Computed values

cubic double perovskite Ba2NbO6Y, under biaxial strain of +1% in the (111) plane | HSE06@PBE | theoretical electronic band gap: 4.8 eV; vs experimental value: unstrained Ba2NbO6Y (Fm-3m): band gap = 3.8 eV (powder, diffuse reflectance)
CdZnTi2O6 (R3), -0.5% biaxial strain in the (0001) plane | PBEsol | E_strain: 0.759 meV atom⁻¹ | ⟨σ∥⟩ (tension positive): -1.902 GPa
CNNbTa (P6_3mc), under biaxial strain of -1.6% in the (0001) plane | PBEsol | V/N: 11 Å³/atom
Pb3ZnS4 (lead zinc sulfide) (R-3m) | PBEsol | V/N: 23 Å³/atom
Sb4Se3Te3, isolated sheet, ε_biax = -1.5% in plane | PBE | average electron effective mass: 0.12 mₑ
L10 FePd | PBEsol | compression modulus: 197 GPa
O3SiZn (R32), under uniaxial strain of +1.2% in the [0001] direction | PBE | average electron effective mass: 0.30 mₑ
Ru7B3 (ruthenium boride) (P6_3mc) | TPSS | density of states within about 0.4 eV of the Fermi energy: 0.861 states/eV per atom
AuCdVF6 (P-31c) | PBE+U | heat of formation: -2.3 eV per atom
Sc2O3 (scandium oxide) (R-3c), -3% strain along [1-100], no Poisson relaxation | r2SCAN (remark: without LO-TO splitting) | highest optical phonon frequency at Γ: 678 cm-1; vs experimental value: unstrained Sc2O3 (Ia-3): highest zone-centre phonon = 669 cm⁻¹ (powder, Raman)
GaAlP2 (P3m1), -0.75% uniaxial strain along [11-20] | PBE | average transverse strain: 0.169 %
HfSe2TaTe2, isolated sheet, +2% uniaxial strain along the shortest lattice vector | PBEsol (remark: doubtful) | work function φ: 4.4 eV
Nb4NiSi (niobium nickel silicide) (P4/mcc) | PBE | max. atomic spin moment ms: 0.000 μB
CrAsSe4, sheet, -1.5% biaxial strain in its plane | PBEsol | ⟨dNN⟩: 2.458 Å | separation of the outermost nuclei along the surface normal: 3.002 Å | shortest Cr nearest-neighbour distance: 2.436 Å | maximum first-shell Cr–neighbour separation r_max: 2.450 Å
Se3Sn2Te (P3m1) | PW91 | density of states within about 0.4 eV of the Fermi energy: 0.456 states/eV per atom
A-type La2O3, under biaxial strain of -2.4% in the (0001) plane | PET-OMat-S+D3(BJ) (machine-learned potential) | lowest Γ-point phonon frequency excluding acoustic modes (imaginary reported as negative): 100.3 cm-1